Calculated properties

| Compound | Symmetry | Case | Method | Remark | Result | experiment |
|---|---|---|---|---|---|---|
| Al1 Pt2 Y1 | P6_3/mmc, hexagonal | helium interstitial (He(i)) | r²SCAN | - | He–host binding energy for a single guest atom -1.51 eV; excess volume of the cell with one added He atom over the pristine cell 4.3 Å3; change in total magnetization of the cell upon insertion of one He atom 0.00 μB | - |
| Ge1 Hg10 S8 Tc1 Te4 | P1, triclinic | - | r2SCAN+rVV10 | - | magnetization M 0.00 μB/atom | - |
| Y2WIr3 | R-3m | (02-21) surface | r²SCAN | - | surface energy per unit area 2.28 J/m2 | - |
| Hf2 N1 Tl1 | P6_3/mmc, hexagonal | - | r2SCAN+rVV10 | - | ΔHf -1.06 eV/atom | - |
| Cs8 Pt6 Th1 | R-3, rhombohedral | - | r2SCAN+rVV10 | - | theoretical minimum direct band gap 1.11 eV | - |
| Mo6N7 | P63mc | - | r²SCAN | - | B0 365 GPa | - |
| Tl3CaCdTa3O14 | C2/c | (010) surface | r²SCAN | a learned potential puts a cut that couldn't be used 0.20 J/m² lower | ionization potential (semilocal DFT) 6.94 eV; electron affinity χ from a semilocal functional 5.10 eV | - |
| O5 P1 Sb1 | P4/n, tetragonal | - | a fit to the RPA's screening (on r2SCAN's bands) | - | inverse screening radius 1.45 Å⁻¹ | - |
| Cs7 In1 Se16 Zn12 | P1, triclinic | - | HSE06 | - | theoretical E_gap with SO coupling 3.20 eV | - |
| Ir1 Rh5 Se8 | P2/m, monoclinic | - | r²SCAN | - | magnetization M 0.00 μB/atom | - |
| Hg1 In2 Se4 | I-42m, tetragonal | neutral indium vacancy (V(In)) | r2SCAN+rVV10 | - | vacancy-induced Δμ_tot 1 μB | - |
| C3 La2 O9 | R-3c, rhombohedral | - | HSE06 | - | volume per atom 18.6 Å3/atom | - |
| O3 Sn1 Ti1 | P4_2/n, tetragonal | - | r2SCAN+U | - | density 4.85 g/cm^3; ΔE vs. competing phases 50 meV per atom | - |
| Mo1 O4 Zn1 | P2/c, monoclinic | - | r2SCAN+U+rVV10 | - | modulus of elasticity in shear 47 GPa; elastic modulus (E) 127 GPa | - |
| Re1 W3 Zr2 | P6_3/mmc, hexagonal | - | r²SCAN | - | modulus of elasticity in shear 83 GPa; elastic modulus (E) 222 GPa | - |
| Cs4ZnTe5 | C2/c | - | r2SCAN+rVV10 | - | density 4.87 g/cm^3; ΔE vs. competing phases 24 meV per atom; atomization energy per atom 2.71 eV/atom | - |
| orthorhombic LaGaO3 | Pnma, orthorhombic | - | r²SCAN | - | volume per atom 11.9 Å3/atom | volume = 11.78 Å³/atom (diffraction) |
| Mn3AlC | Pm-3m | compare: mixture | LDA | - | volume in the local-density approximation 10.27 Å3/atom; formation energy in the local density approximation -0.168 eV/atom; largest atomic magnetic moment in the local density approximation 1.01 μB | - |
| Ca7Zn16GeSb16 | C2/m | - | HSEsol | - | density 5.65 g/cm^3; ΔE vs. competing phases 23 meV per atom | - |
| layered hexagonal MgMoN2 | - | - | mBJ | - | theoretical mBJ band gap indirectness (E_dir − Eg) 0.94 eV | - |
| Ru2Ir2Si3P | P21/c | - | r²SCAN | - | theoretical Eg 0.00 eV | - |
| Ba4 Bi1 Se3 | Pm-3m, cubic | - | r2SCAN+rVV10 | - | ΔHf -1.93 eV/atom | - |
| Ga1 Lu1 O4 Zn1 | P2/m, monoclinic | - | r²SCAN | - | modulus of elasticity in shear 67 GPa; elastic modulus (E) 179 GPa | - |
| Co1 Ni2 Sc2 Si1 (112) surface | Cmcm, orthorhombic | - | the study of adsorption in BEEF-vdW (on RPBE's structures) | - | BEEF-vdW ensemble uncertainty in the N adsorption energy 0.31 eV | - |